DFT results

[MACE-MPA-0 (machine-learned potential)] Zr5Al2C3 [R-3m]: bulk modulus B0 = 155 GPa
[r²SCAN] PdIn [Cmcm]: bulk modulus B0 = 103 GPa
[PET-OMat-S+D3(BJ) (machine-learned potential)] Pd3Ta2S8 [P-3m1]: bulk modulus B0 = 21 GPa
[GGA-PBEsol] Fe7Pb [I4/mmm]: bulk modulus B0 = 174 GPa
[SevenNet-0+D3(BJ) (machine-learned potential)] CdMnSe2 [R3m] (remark: not the ground state): bulk modulus B0 = 51 GPa
[MACE-MPA-0 (machine-learned potential)] Mo4CoPt2Ni [Amm2]: bulk modulus B0 = 249 GPa
[GGA-PBEsol] θ-Al2Cu [I4/mcm]: bulk modulus B0 = 109 GPa; vs observed: bulk modulus 113.4 GPa (4.2 K, ultrasonic pulse-echo)
[PET-OMat-S (machine-learned potential)] W4CuAgGa2 [Pm]: bulk modulus B0 = 157 GPa
[MACE-MPA-0 (machine-learned potential)] CaTl2Bi2 [P6_3/mmc]: bulk modulus B0 = 20 GPa
[GGA-PBEsol] CoCu3 [Cmmm]: bulk modulus B0 = 180 GPa
[SevenNet-0 (machine-learned potential)] CeLaCd3Pb3 [P-4m2]: bulk modulus B0 = 52 GPa
[SevenNet-0 (machine-learned potential)] Pb4S2SeTe [R-3m], R-3m ordering, 20% unlike pairs: bulk modulus B0 = 43 GPa
[PET-OMAD-S (machine-learned potential)] Ag2HgSnSTe3 [Cc]: bulk modulus B0 = 44 GPa
[PET-OMAD-S (machine-learned potential)] HfZrAl4 [F-43m]: bulk modulus B0 = 111 GPa
[PET-MAD-S 1.6 (machine-learned potential)] Lu3O4At [P4/mmm]: bulk modulus B0 = 68 GPa
[PET-OMat-S (machine-learned potential)] RuNi2Ge4 [R-3m]: bulk modulus B0 = 133 GPa
[optPBE-vdW] 3R-NbS2 [R3m]: bulk modulus B0 = 45 GPa; vs observed: bulk modulus 57 GPa (3-layer polytype, powder X-ray diffraction in a diamond anvil cell to 14 GPa)
[Stillinger-Weber (force field)] CdHg4SeTe4 [Imm2]: bulk modulus B0 = 44 GPa
[MACE-MPA-0 (machine-learned potential)] BaIrRhO6 [P312]: bulk modulus B0 = 82 GPa
[MACE-MPA-0 (machine-learned potential)] LuSc3O6 [R-3]: bulk modulus B0 = 137 GPa
[GGA-PBEsol] Ga4AlInN6 [R3]: bulk modulus B0 = 179 GPa
[GGA-PBEsol] Cd3BeS3Se [P4/mmm]: bulk modulus B0 = 86 GPa
[CHGNet 0.3.0 (machine-learned potential)] Cu2Se [Pn-3m]: bulk modulus B0 = 83 GPa
[MACE-MPA-0 (machine-learned potential)] Mn4CdGaC2 [P-6m2]: bulk modulus B0 = 104 GPa
[GGA-PBEsol] Rb2CdSnTe4 [I-42m]: bulk modulus B0 = 18 GPa
[SevenNet-l3i5 (machine-learned potential)] Nb5W4Ta [P4/mmm]: bulk modulus B0 = 224 GPa
[PET-OMAD-S (machine-learned potential)] Ag8Sn [I4/mmm]: bulk modulus B0 = 105 GPa
[GGA-PBEsol] Hf2Mn2N [Cmmm], at the lattice parameters of Hf2Ti2N: bulk modulus B0 = 55 GPa
[PET-MAD-S 1.6+D3(BJ) (machine-learned potential)] RbPbP [P6_3mc]: bulk modulus B0 = 27 GPa
[GGA-PBEsol] Ag3VS3Te [R3m]: bulk modulus B0 = 28 GPa
[GGA-PBEsol] Rb2CaBr2I2 [I4/mmm]: bulk modulus B0 = 15 GPa
[MACE-MPA-0 (machine-learned potential)] Ru2NiGe2 [I4mm]: bulk modulus B0 = 219 GPa